At the PET-OMat-S (machine-learned potential) level, the (100) surface of CsRbTlSb (Imm2, orthorhombic) (thickness t = 9.2 Å) shows a surface energy of 0.14 J/m².

At the DFT-PBEsol level, ScZn2Ga2 (I4/mmm) shows a density of states within about 0.4 eV of the Fermi level of 0.263 states/eV per atom.

According to HISS+SOC, cubic BaF2 (Fm-3m) has a calculated smallest direct gap of 9.823 eV. Experiment gives it a smallest direct gap of 11.0 eV (far-UV reflectance).

According to DFT-HSE06, the (0001) surface of YF3 (P-3c1) (3.5 Å film) has a calculated smallest direct gap of 8.469 eV.

At the DFT-r2SCAN level, Sn substituting for Al (next to 12 Ag) in Ag7Al3 (P-1) (1 in 9) shows a substitution energy of 0.44 eV.

According to MS2, the (001) surface of sodium chloride (thickness t = 5.6 Å) has an ionization potential of 7.12 eV. When NaCl (Fm-3m) is measured, the ionisation energy is 8.54 eV (photoelectric threshold).

At the WC level, the (010) surface of Sr2HfBiO6 (P2_1/c, monoclinic) (thickness t = 8.9 Å) (remark: doubtful: a missing or small moment may come from starting with too little spin, or none) shows a work function of 5.18 eV.

According to HSEsol, the (101) surface of CaIr2Zn4 (I4/mmm) (4.1 Å film) (remark: doubtful: it includes the strain energy of another functional's geometry) has a surface energy of 1.49 J/m².

At the DFT-PBEsol level, v_B^× (site 1 of 3) in ScNbB3 (Cmcm, orthorhombic) (50 atoms per supercell, pure elements as reference) shows a formation energy of 3.32 eV.

According to DFT-r2SCAN, a neutral Si-on-Ge antisite (next to 1 Si and 3 Sn) in Sn4SiGe3 (Pm) (32-atom cell) has a mean outward shift of the defect site's first shell of neighbours of -0.033 Å and a largest shift of a host atom of 0.038 Å.

At the HISS level, the (001) surface of Pd6Au5Al (Immm) (18.7 Å film) shows a work function of 5.10 eV.

At the DFT-HSE06 level, the (010) surface of Ca5MnP4 (Cm) (8.1 Å film) (remark: not the ground state) shows a net magnetic moment of 0.40 μB per atom.